{"formula": "LuFeCo", "sg": "P4_122, no. 91", "xc": "r2SCAN", "cell volume per atom [Å³ per atom]": 15.3}
{"formula": "SrVI6", "sg": "R3, no. 146", "xc": "r2SCAN+rVV10", "cell volume per atom [Å³ per atom]": 39.6}
{"formula": "AlTaO4", "sg": "Cmmm, no. 65", "xc": "PBE", "cell volume per atom [Å³ per atom]": 10.6, "measured": "AlTaO4 (C2/m): volume = 11.73 Å³/atom (diffraction)"}
{"formula": "GdAl2", "sg": "Fd-3m, no. 227", "xc": "PBE", "cell volume per atom [Å³ per atom]": 20.7}
{"formula": "Tl4Ca3Mn2S7", "sg": "P3m1", "xc": "r2SCAN", "cell volume per atom [Å³ per atom]": 26.2}
{"formula": "Ra2LaBiO6", "sg": "R-3, no. 148", "xc": "r2SCAN", "cell volume per atom [Å³ per atom]": 17.6}
{"formula": "NaB2CN", "sg": "Pbcm", "xc": "r2SCAN", "cell volume per atom [Å³ per atom]": 10.6}
{"formula": "TiMnFe4Si2", "sg": "R-3m, no. 166", "xc": "PBE", "cell volume per atom [Å³ per atom]": 11.2}
{"formula": "SrSi2S5", "sg": "Fd-3m", "xc": "r2SCAN", "cell volume per atom [Å³ per atom]": 23.9}
{"formula": "marcasite-type NaO2", "xc": "PBE", "cell volume per atom [Å³ per atom]": 13.9, "measured": "volume = 13.53 Å³/atom (diffraction)"}
{"formula": "EuBeSbO5", "sg": "C2/c, no. 15", "xc": "r2SCAN", "cell volume per atom [Å³ per atom]": 11.6}
{"formula": "SmBiPo", "sg": "Pnma, no. 62", "xc": "r2SCAN+rVV10", "cell volume per atom [Å³ per atom]": 31.6}
{"formula": "NaFe2OsO6", "sg": "R3, no. 146", "xc": "r2SCAN+rVV10", "cell volume per atom [Å³ per atom]": 10.6}
{"formula": "V2Al", "sg": "I4/mmm, no. 139", "xc": "r2SCAN", "cell volume per atom [Å³ per atom]": 14.1}
{"formula": "Ta2WMo3P2", "sg": "C2, no. 5", "xc": "PBEsol", "cell volume per atom [Å³ per atom]": 14.8}
{"formula": "Hf5Sn2Te3Se9", "sg": "Pm, no. 6", "xc": "r2SCAN+rVV10", "cell volume per atom [Å³ per atom]": 28.3}
{"formula": "Sc3FeAl3Si2", "sg": "P-62m, no. 189", "xc": "PBE", "cell volume per atom [Å³ per atom]": 16.7}
{"formula": "LiIrTl2H6", "sg": "P-3m1", "xc": "r2SCAN", "cell volume per atom [Å³ per atom]": 13.4}
{"formula": "LiLuMgAg", "sg": "F-43m", "xc": "r2SCAN", "cell volume per atom [Å³ per atom]": 21.0}
{"formula": "Mo2Ni3Si", "sg": "R-3m, no. 166", "xc": "r2SCAN", "cell volume per atom [Å³ per atom]": 12.0}
{"formula": "YTaWB6", "sg": "P6mm, no. 183", "xc": "PBE", "cell volume per atom [Å³ per atom]": 9.8}
{"formula": "Sr2VReO6", "sg": "Fm-3m, no. 225", "xc": "r2SCAN", "cell volume per atom [Å³ per atom]": 12.0}
{"formula": "Li2ScAlO4", "sg": "P2/m, no. 10", "xc": "r2SCAN", "cell volume per atom [Å³ per atom]": 9.1}
{"formula": "CoVO(PO4)", "sg": "C2/c", "xc": "r2SCAN+rVV10", "cell volume per atom [Å³ per atom]": 10.9}
{"formula": "NiPtS2", "sg": "P4_2/m, no. 84", "xc": "PBE", "cell volume per atom [Å³ per atom]": 16.1}
{"formula": "Mn3CrSe4", "sg": "Pmn2_1, no. 31", "xc": "r2SCAN", "cell volume per atom [Å³ per atom]": 24.8}
{"formula": "Cs2KAlP2", "sg": "Ibam, no. 72", "xc": "r2SCAN", "cell volume per atom [Å³ per atom]": 32.5}
{"formula": "GdCoGa5", "sg": "P4/mmm, no. 123", "xc": "r2SCAN", "cell volume per atom [Å³ per atom]": 17.1}
{"formula": "CaTe2", "sg": "Pa-3", "xc": "r2SCAN", "cell volume per atom [Å³ per atom]": 36.2}
{"formula": "Cs2NbVBr6", "sg": "P-3m1, no. 164", "xc": "r2SCAN+U+rVV10", "cell volume per atom [Å³ per atom]": 32.2}
{"formula": "K2TeI6", "sg": "I4/m, no. 87", "xc": "r2SCAN", "cell volume per atom [Å³ per atom]": 43.4}
{"formula": "NiMn3S4", "sg": "Fmm2, no. 42", "xc": "r2SCAN+rVV10", "cell volume per atom [Å³ per atom]": 19.8}